Simulation summary

Compound	Symmetry	System	measured	Method	Result
Ga₄Hf	Im3̄m, cubic	-	-	PET-OMat-S (machine-learned potential)	G_H 18.48 GPa; Hill Young's modulus E_H 49.10 GPa; elastic stiffness constant C11 53.18 GPa; elastic stiffness constant C12 44.92 GPa; elastic stiffness constant C44 43.77 GPa; ω_max(Γ) of the simulation cell 232.4 cm^-1
Co₂Fe₂Ni	I4mm, tetragonal	-	-	MEAM (force field)	G_H 70.79 GPa; Hill Young's modulus E_H 188.9 GPa
Pt3S4	Fd-3m	-	-	GGA-PBEsol	G_H 49.28 GPa; Hill Young's modulus E_H 133.0 GPa; elastic stiffness constant C11 221.2 GPa; elastic stiffness constant C12 110.5 GPa; elastic stiffness constant C44 45.61 GPa
VTaO4	Cmmm	-	-	MACE-MPA-0 (machine-learned potential)	G_H 74.86 GPa; Hill Young's modulus E_H 197.8 GPa; Hill-averaged Poisson ratio 0.321; aggregate compressional wave velocity V_P 6.326 km/s; v_t (polycrystal) 3.249 km/s; Debye characteristic temperature from elastic data 479.3 K
PdPt3	Pm-3m	-	-	EAM (force field)	G_H 64.08 GPa; Hill Young's modulus E_H 178.8 GPa; elastic stiffness constant C11 343.0 GPa; elastic stiffness constant C12 254.1 GPa; elastic stiffness constant C44 81.89 GPa; Hill-averaged Poisson ratio 0.395
MnP₂V	P3̄m1, trigonal	-	-	PET-OMat-S (machine-learned potential)	G_H 91.35 GPa; Hill Young's modulus E_H 226.0 GPa; elastic stiffness constant C11 187.3 GPa; elastic stiffness constant C12 70.16 GPa; elastic stiffness constant C13 157.9 GPa; elastic stiffness constant C33 329.4 GPa
C₂ScZn₃	P6/mmm, hexagonal	-	-	PET-OMat-S (machine-learned potential)	G_H 18.62 GPa; Hill Young's modulus E_H 53.23 GPa; elastic stiffness constant C11 136.5 GPa; elastic stiffness constant C12 132.8 GPa; elastic stiffness constant C13 79.39 GPa; elastic stiffness constant C33 290.1 GPa
layered LiCoO2	R-3m	-	shear modulus 80 GPa (pulse-echo ultrasound), Young's modulus 198 GPa (pulse-echo ultrasound)	r²SCAN	G_H 102.3 GPa; Hill Young's modulus E_H 254.2 GPa; elastic stiffness constant C11 400.3 GPa; elastic stiffness constant C12 109.0 GPa; elastic stiffness constant C13 67.98 GPa
ordered Ta₀.₅Nb₀.₅C	P6̄m2, hexagonal	-	-	PET-OMat-S (machine-learned potential)	G_H 100.4 GPa; Hill Young's modulus E_H 268.1 GPa; elastic stiffness constant C11 439.0 GPa; elastic stiffness constant C12 174.8 GPa; elastic stiffness constant C13 153.9 GPa; elastic stiffness constant C33 604.4 GPa
Al₅Co	R3̄c, rhombohedral	-	-	EAM (force field)	G_H 37.17 GPa; Hill Young's modulus E_H 98.15 GPa; elastic stiffness constant C11 156.8 GPa; elastic stiffness constant C12 74.39 GPa; elastic stiffness constant C13 58.51 GPa; elastic stiffness constant C33 129.7 GPa
ordered In₀.₅Sc₀.₅N	P3m1, trigonal	-	-	PET-OMat-S (machine-learned potential)	G_H 50.07 GPa; Hill Young's modulus E_H 132.9 GPa; elastic stiffness constant C11 211.3 GPa; elastic stiffness constant C12 105.4 GPa; elastic stiffness constant C13 90.92 GPa; elastic stiffness constant C33 166.7 GPa
InN₆Sc₄Y	C2/m, monoclinic	-	-	PET-MAD-S 1.6 (machine-learned potential)	G_H 129.6 GPa; Hill Young's modulus E_H 314.1 GPa; Hill-averaged Poisson ratio 0.212; aggregate compressional wave velocity V_P 8.152 km/s; v_t (polycrystal) 4.929 km/s; Debye characteristic temperature from elastic data 706.0 K
Al₂O₈SbTa	P2, monoclinic	-	-	PET-OMAD-S (machine-learned potential)	G_H 104.7 GPa; Hill Young's modulus E_H 268.6 GPa; Hill-averaged Poisson ratio 0.283; aggregate compressional wave velocity V_P 7.204 km/s; v_t (polycrystal) 3.962 km/s; Debye characteristic temperature from elastic data 609.0 K
ordered Hf₀.₂Zr₀.₈N	R3̄m, rhombohedral	-	-	PET-MAD-S 1.6 (machine-learned potential)	G_H 131.4 GPa; Hill Young's modulus E_H 326.1 GPa; elastic stiffness constant C11 375.5 GPa; elastic stiffness constant C12 110.1 GPa; elastic stiffness constant C13 144.7 GPa; elastic stiffness constant C33 340.0 GPa
In4SeS3	P3m1	-	-	PET-OMat-S+D3(BJ) (machine-learned potential)	G_H 15.48 GPa; Hill Young's modulus E_H 39.70 GPa; elastic stiffness constant C11 70.49 GPa; elastic stiffness constant C12 25.71 GPa; elastic stiffness constant C13 14.08 GPa; elastic stiffness constant C33 39.68 GPa
CaCd2ZnO4	P3m1	-	-	PET-OMat-S (machine-learned potential)	G_H 20.09 GPa; Hill Young's modulus E_H 56.11 GPa; elastic stiffness constant C11 118.6 GPa; elastic stiffness constant C12 76.29 GPa; elastic stiffness constant C13 76.69 GPa; elastic stiffness constant C33 119.6 GPa
GaNi₃	Pm3̄m, cubic	-	C11 191.1 GPa (rectangular parallelepiped resonance), C12 123.2 GPa (rectangular parallelepiped resonance), C44 107.5 GPa (rectangular parallelepiped resonance)	SevenNet-l3i5 (machine-learned potential)	G_H 67.57 GPa; Hill Young's modulus E_H 181.0 GPa; elastic stiffness constant C11 241.0 GPa; elastic stiffness constant C12 160.9 GPa; elastic stiffness constant C44 95.93 GPa; Hill-averaged Poisson ratio 0.339
CaGa₄Ti	P6/mmm, hexagonal	-	-	PET-OMat-S (machine-learned potential)	G_H 31.08 GPa; Hill Young's modulus E_H 79.56 GPa; elastic stiffness constant C11 103.6 GPa; elastic stiffness constant C12 64.23 GPa; elastic stiffness constant C13 36.08 GPa; elastic stiffness constant C33 78.11 GPa
N₈Si₃Zr₃	R3, rhombohedral	-	-	PET-OMat-S+D3(BJ) (machine-learned potential)	G_H 75.28 GPa; Hill Young's modulus E_H 194.4 GPa; elastic stiffness constant C11 239.3 GPa; elastic stiffness constant C12 99.03 GPa; elastic stiffness constant C13 98.20 GPa; elastic stiffness constant C33 343.4 GPa
ordered Cs₂Sn₀.₅Ge₀.₅Cl₆	R3̄m, rhombohedral	-	-	GGA-PBEsol	G_H 6.09 GPa; Hill Young's modulus E_H 15.43 GPa; elastic stiffness constant C11 20.00 GPa; elastic stiffness constant C12 7.13 GPa; elastic stiffness constant C13 6.20 GPa
t-HfO₂	-	-	HfO2 (P21/c): shear modulus 109.2 GPa (powder, sonic resonance at room temperature); HfO2 (monoclinic, P21/c): Young's modulus 240 GPa (298 K)	GGA-PBEsol	G_H 77.92 GPa; Hill Young's modulus E_H 207.7 GPa; elastic stiffness constant C11 402.3 GPa; elastic stiffness constant C12 244.9 GPa; elastic stiffness constant C13 70.79 GPa
MgO₃Pb	R3c, rhombohedral	-	-	r²SCAN+rVV10	G_H 74.21 GPa; Hill Young's modulus E_H 188.8 GPa; elastic stiffness constant C11 256.8 GPa; elastic stiffness constant C12 108.5 GPa; elastic stiffness constant C13 81.67 GPa
ordered Hg₀.₅Zn₀.₅Te	P4̄m2, tetragonal	-	-	PBEsol+U	G_H 18.21 GPa; Hill Young's modulus E_H 48.28 GPa; elastic stiffness constant C11 74.60 GPa; elastic stiffness constant C12 25.06 GPa; elastic stiffness constant C13 38.55 GPa
ordered Sn₀.₅Ge₀.₅Se₀.₂₅Te₀.₇₅	Cm, monoclinic	-	-	PET-MAD-S 1.6 (machine-learned potential)	G_H 18.28 GPa; Hill Young's modulus E_H 44.46 GPa
RuPtNiAl3	P4mm	-	-	MACE-MPA-0 (machine-learned potential)	G_H 76.40 GPa; Hill Young's modulus E_H 202.0 GPa; elastic stiffness constant C11 260.5 GPa; elastic stiffness constant C12 149.5 GPa; elastic stiffness constant C13 154.3 GPa; elastic stiffness constant C33 264.4 GPa
O₈TiV₂W	P2/m, monoclinic	-	-	MACE-MPA-0 (machine-learned potential)	G_H 72.90 GPa; Hill Young's modulus E_H 192.3 GPa
rock-salt VN	Fm-3m	-	shear modulus 159 GPa (isotropic average), Young's modulus 357 GPa (NaCl type); VN (Fm-3m): C11 533 GPa (film, line-focus acoustic microscopy), C12 135 GPa (film, line-focus acoustic microscopy), C44 133 GPa (film, line-focus acoustic microscopy)	PET-MAD-S 1.6 (machine-learned potential)	G_H 108.6 GPa; Hill Young's modulus E_H 288.9 GPa; elastic stiffness constant C11 546.7 GPa; elastic stiffness constant C12 151.2 GPa; elastic stiffness constant C44 71.03 GPa
AlN₂Ta	P6̄, hexagonal	-	-	PET-OMat-S (machine-learned potential)	G_H 38.43 GPa; Hill Young's modulus E_H 109.3 GPa; elastic stiffness constant C11 370.0 GPa; elastic stiffness constant C12 205.4 GPa; elastic stiffness constant C13 100.9 GPa; elastic stiffness constant C33 547.2 GPa
ordered Sn₀.₁₂₅Si₀.₈₇₅	P4̄m2, tetragonal	in the GeSi₇ lattice	-	GFN1-xTB (tight binding)	G_H 36.30 GPa; Hill Young's modulus E_H 97.12 GPa; elastic stiffness constant C11 158.2 GPa; elastic stiffness constant C12 58.08 GPa; elastic stiffness constant C13 82.17 GPa; elastic stiffness constant C33 137.5 GPa
GaN₄Sc₂Y	I4/mmm, tetragonal	-	-	SevenNet-l3i5 (machine-learned potential)	G_H 110.4 GPa; Hill Young's modulus E_H 277.2 GPa; elastic stiffness constant C11 317.0 GPa; elastic stiffness constant C12 92.91 GPa; elastic stiffness constant C13 128.4 GPa; elastic stiffness constant C33 382.8 GPa
zinc-blende SiGe	F-43m	-	-	r²SCAN	G_H 63.73 GPa; Hill Young's modulus E_H 153.3 GPa; elastic stiffness constant C11 150.1 GPa; elastic stiffness constant C12 54.03 GPa; elastic stiffness constant C44 76.99 GPa
Li2IrOsO6	R-3	-	-	SevenNet-0 (machine-learned potential)	G_H 51.73 GPa; Hill Young's modulus E_H 137.3 GPa; elastic stiffness constant C11 201.3 GPa; elastic stiffness constant C12 87.18 GPa; elastic stiffness constant C13 108.7 GPa; elastic stiffness constant C33 182.2 GPa